| Crystal | Space group | System | Method | Remark | Result | experiment |
|---|---|---|---|---|---|---|
| CdZnAl4O8 | Cm | neutral O monovacancy (site 2 of 8), 28 atoms/cell | GGA-PBEsol | - | calculated widest gap near the Fermi level 0.978 eV; calculated gap between filled and empty levels 0.674 eV | - |
| 211 MAX phase Nb2AlC | - | neutral Nb monovacancy, 32-atom supercell, elemental reference states | MS2 | doubtful: it includes the strain energy of another functional's geometry | defect formation energy 4.09 eV | - |
| akimotoite (MgSiO3) | R-3 | - | LDA | - | volume 8.6 Å³ per atom | volume = 8.75 Å³/atom (diffraction) |
| ordered W0.5Mo0.5S2 | Pmma | isolated sheet, 3 monolayers | LAK | - | ionization potential 5.42 eV | - |
| Mo2WS3Te3 | - | isolated sheet | r²SCAN | doubtful | electron affinity 4.88 eV | - |
| MnP-type VS(001) slab | - | 11.4 Å thick | GGA-PBEsol | - | surface energy 1.28 J/m² | - |
| BaAlSi | P-6m2 | - | r²SCAN | - | lattice constant a 4.304 Å; lattice constant c 5.202 Å; density 3.828 g/cm³; mean distance to the nearest neighbour 2.856 Å; mean distance from Si to its 3 nearest neighbours 2.485 Å | - |
| zinc-blende CdSe | F-43m | - | GGA-PBE | - | volume 29.8 Å³ per atom | CdSe (P63mc): volume = 28.05 Å³/atom (diffraction) |
| cubic Laves phase ZrMo2 | - | Zr-site W, sublattice concentration 1/8 | LDA | doubtful: it includes the strain energy of another functional's geometry | substitution energy 1.69 eV | - |
| ordered W0.5Mo0.5Pt | Pmm2 | Mo-site Pb, sublattice concentration 1/8 | r²SCAN | - | density of states within about 0.4 eV of the Fermi level 0.585 states/eV per atom | - |
| AlSb | F-43m | (110) surface, 11.0 Å film | r²SCAN | - | electron affinity 4.28 eV | electron affinity = 3.6 eV ((110) face, photoelectric threshold minus the band gap) |
| η-Hf3N2 | R-3m | (11-20) surface, 9.6 Å film | GGA-PBEsol | - | work function 3.22 eV | - |
| Sr3Mg5AlSb6 | C2/m | small pair separation | r²SCAN | doubtful: it includes the strain energy of another functional's geometry | interaction energy of the pair (negative for attraction) -0.156 eV | - |
| HgZnSSe(11-20) slab | P3m1 | 8.0 Å thick | GGA-PBEsol | - | ionization potential 5.68 eV | - |
| Li2CaSi | P4/mmm | - | GGA-PBE | - | bulk modulus 29 GPa | - |
| SnGeO4 | P-421m | (001) surface, 12.2 Å film | AM05 | doubtful: it includes the strain energy of another functional's geometry | surface energy 2.14 J/m² | - |
| TaMoSTe3 | P3m1 | Te-site Bi (site 3 of 3), dopant: Bi, 8.33% | LDA | doubtful: the average over energy may be far from the value at the Fermi level itself, and can even change the other way | density of states within about 0.4 eV of the Fermi level 0.548 states/eV per atom | - |
| Ga2AuBi3(11-20) slab | P6/mmm | 8.2 Å thick | PBE+D3(BJ) | - | work function 3.98 eV | - |
| hcp Ir(11-20) slab | - | 4.1 Å thick | LDA | - | work function 5.39 eV | Ir (fcc, Fm-3m): work function = 5.3 eV (polycrystal) |
| In4AlP4Sb | Cm | - | GGA-PBE | - | shear modulus (Hill average) 30.08 GPa; Young's modulus (Hill average) 76.35 GPa | - |
| In2Al2PAs3 | Pmm2 | - | GGA-PBEsol | - | density 4.534 g/cm³; mean distance to the nearest neighbour 2.472 Å; lattice constant a 4.114 Å; lattice constant b 8.256 Å; lattice constant c 5.815 Å; mean distance from Al to its 4 nearest neighbours 2.454 Å | - |
| Bi2SbAsSe3Te3 | Pm | - | PBE+D3(BJ) | - | energy of formation -0.20 eV per atom | - |
| HfZr3NbN5 | Imm2 | - | MACE-MPA-0 (machine-learned potential) | - | shear modulus (Hill average) 109.4 GPa; Young's modulus (Hill average) 288.5 GPa; highest zone-centre vibration of the computed cell 475.6 cm⁻¹; Poisson's ratio (Hill average) 0.319; longitudinal speed of sound in a polycrystal 6.917 km/s; transverse speed of sound in a polycrystal 3.567 km/s | - |
| InScGa2O6 | R3 | - | GGA-PBEsol | - | mean electron mass 0.30 electron masses | - |
| Mo2WTe6 | - | isolated sheet | WC | doubtful: it includes the strain energy of another functional's geometry | energy of mixing from MoTe2 and WTe2 as such sheets -1.088 meV/atom | - |
| rock-salt SiC(001) slab | - | 12.2 Å thick | PW91 | - | density of states within about 0.2 eV of the Fermi level 0.240 states/eV per atom | - |
| Ge4H | - | isolated sheet | WC | - | calculated band gap 0.35 eV | - |
| Ag | - | (0001) thin film, film thickness ~7 Å | GGA-PBE | - | density of states within about 0.2 eV of the Fermi level 0.288 states/eV per atom | - |
| HfNbCN | R3m | (11-20) surface, 4.7 Å film | LDA | - | mean distance to the nearest neighbour 2.139 Å; distance between the film's outermost nuclei 3.204 Å; shortest distance between two atoms 2.096 Å | - |
| α-quartz SiO2(0001) slab | - | 9.1 Å thick | HSE06@PBE | - | calculated smallest direct gap 5.702 eV | bulk SiO2 (P42/mnm): optical gap = 8.75 eV (single crystal, 290 K, optical absorption threshold) |
| Bi4S3Te3 | C2/m | - | r2SCAN+D4 | - | calculated band gap 0.00 eV | Bi2Te1.5S1.5 (alloy, R-3m): band gap = 0.2 eV (ARPES at 10-80 K) |
| MnP-type NiSi(100) slab | - | 13.0 Å thick | vdW-DF-C09 | - | work function 4.83 eV | NiSi (Pnma): work function = 4.82 eV |